Ga₆In₈O₂₁ [P6₃/m]; DFT-HSE06; calculated band-gap energy 3.1 eV
Al₄CaO₁₂Sr₆Te [P4/mmm]; DFT-r2SCAN; calculated band-gap energy 1.1 eV
Tl4WO5 [I4]; r2SCAN+U; calculated band-gap energy 2.2 eV
InSe₂Y [R3̄m]; r2SCAN+rVV10; calculated band-gap energy 0.9 eV
ordered Cu₂ZnSn₀.₈₇₅Ge₀.₁₂₅Te₀.₈₇₅Se₃S₀.₁₂₅ [Cm]; HSEsol; calculated band-gap energy 0.6 eV
Sr2ScTaSi2O10 [P-1]; DFT-HSE06; calculated band-gap energy 5.6 eV
Ca2Ir [Fd-3m]; DFT-HSE06; calculated band-gap energy 0.0 eV
AgBi11Ta4O28 [P1]; DFT-HSE06; calculated band-gap energy 1.4 eV
AlCrO₁₂Ta₂Ti₂ [Cmmm]; DFT-HSE06; calculated band-gap energy 3.6 eV
CrVO4-type GaO₄P [Cmcm]; DFT-r2SCAN; calculated band-gap energy 4.1 eV; vs lab value: GaO4P (P3121): band gap = 7.1 eV
beta-SiZr [Cmcm]; DFT-r2SCAN; calculated band-gap energy 0.0 eV; vs lab value: SiZr (phase not stated): band gap = 0 eV (metallic, no gap)
Rb3Al11O18 [Cm]; DFT-HSE06; calculated band-gap energy 5.1 eV
In₇Pb₈Sc₅ [I4/m]; DFT-r2SCAN; calculated band-gap energy 0.0 eV
Be₃Se₄Zn [C2]; DFT-HSE06; calculated band-gap energy 3.6 eV
Mg₄O₅V [R3̄m]; DFT-HSE06; calculated band-gap energy 3.2 eV
KNb₁₃O₃₃ [Pmmm]; DFT-HSE06; calculated band-gap energy 3.1 eV